Computed values

orthorhombic lanthanum dititanate (Cmc2₁, orthorhombic)
functional: HSE06
average volume per atom: 12.6 A^3/atom
observed: La2Ti2O7 (P21): volume 12.65 Å³/atom (diffraction)

Fe3Rh4Si (R-3m), (01-18) surface
functional: r2SCAN
work function φ: 4.78 eV